Calculated properties

crystal; space group; system; theory; remark; top zone-centre optical mode [cm^-1]; experiment
Cr2MoVN4 (chromium molybdenum vanadium nitride); P3m1; +0.8% biaxial strain in the (0001) plane; r2SCAN; without LO-TO splitting; 630; -
LiAgB2Se4; I-4; -; r2SCAN; without LO-TO splitting; 592; -
Ba4SSe3; P4/mmm; on the lattice of Sr4SSe3; PBEsol; without LO-TO splitting; 231; -
MgLuNS; P4/mmm; on the lattice of MgScNS; PBEsol; without LO-TO splitting; 465; -
Nb3CoAl3Ge2 (niobium cobalt aluminum germanide); P-62m; -; MACE-MPA-0 (machine-learned potential); without LO-TO splitting; 345; -
Rh6ZnGaSn4 intermetallic; P6/mmm; -; HSE06; without LO-TO splitting; 301; -
TiNbC2; Pmm2; -; MACE-MPA-0 (machine-learned potential); without LO-TO splitting; 509; -
Ni2CuIn; I-4m2; -; PET-OMat-S (machine-learned potential); without LO-TO splitting; 233; -
Cu3VS2Te2; Cmm2; -; r2SCAN; without LO-TO splitting; 433; -
ordered Ga0.25In0.75As0.5P0.25Sb0.25; Cm; -; r2SCAN; without LO-TO splitting; 299; -
MgLu2TiO6 (magnesium lutetium titanium oxide); R-3; -; PBEsol; without LO-TO splitting; 708; -
SbSO; I4/mmm; -1% uniaxial strain along [110]; AM05; without LO-TO splitting; 504; -
ordered ZnS0.5Se0.5; P3m1; at 1 GPa; PBEsol; without LO-TO splitting; 310; -
Ga4Se3S2; C2/m; -; MACE-MPA-0 (machine-learned potential); without LO-TO splitting; 251; -
β-TeO3; -; +3% uniaxial strain along [0001], other dimensions held; r2SCAN; without LO-TO splitting; 816; -
Sr2ScO3Cl; P4/nmm; -1.5% uniaxial strain along [110]; r2SCAN; without LO-TO splitting; 656; -
1T-PtS2; P-3m1; -1.5% biaxial strain in the (10-10) plane; SevenNet-l3i5+D3(BJ) (machine-learned potential); without LO-TO splitting; 307; PtS2 (P-3m1): highest zone-centre phonon 343 cm⁻¹ (film, Raman)
CaLuS2 (calcium lutetium sulfide); R-3m; -; PET-OMat-S (machine-learned potential); without LO-TO splitting; 287; -
SnSe2 (tin selenide); I4/mcm; -; LDA; without LO-TO splitting; 240; -
AuAg2In intermetallic; I4/mmm; -; HSE06; without LO-TO splitting; 143; -
TiPt4Al3; P4/mmm; -; HSE06; without LO-TO splitting; 390; -
3R-CuAlO2; -; +1% uniaxial strain along [0001]; r2SCAN; without LO-TO splitting; 761; unstrained CuAlO2 (rhombohedral delafossite, R-3m): highest zone-centre phonon 767.2 cm⁻¹ (Raman spectroscopy)
Ag2CdSnS4 (silver cadmium tin sulfide); Pm; +1.5% uniaxial strain along [100]; PBEsol; without LO-TO splitting; 338; -
Fr4BiAsSb4; Fmm2; -; PET-MAD-S 1.6 (machine-learned potential); without LO-TO splitting; 227; -
ordered Hf0.5Zr0.5TaSi; I4mm; -; HSE06; without LO-TO splitting; 364; -
ZnCd2Al2S6 (zinc cadmium aluminum sulfide); P1; -; PBEsol; without LO-TO splitting; 430; -
In4SbPBi2; I-4; +3% biaxial strain in the (001) plane; BLYP; without LO-TO splitting; 233; -
Ga3N2P; I-4m2; -; PBEsol; without LO-TO splitting; 581; -
CsCl-type CoSi; Pm-3m; -2.25% biaxial strain in the (001) plane, other dimensions held; HSE06; without LO-TO splitting; 317; unstrained CoSi (B20 cubic, P213): highest zone-centre phonon 423.4 cm⁻¹ (single crystal, 40 K, inelastic neutron scattering)
CaAl2As2 (calcium aluminum arsenide); R-3m; -; PBEsol; without LO-TO splitting; 420; -
MnSe2 (manganese selenide); P6_3/mmc; on the lattice of VSe2; r2SCAN+rVV10; without LO-TO splitting; 299; -
Ta2O5 (tantalum oxide); C2/m; at 9 GPa; r2SCAN; without LO-TO splitting; 1030; -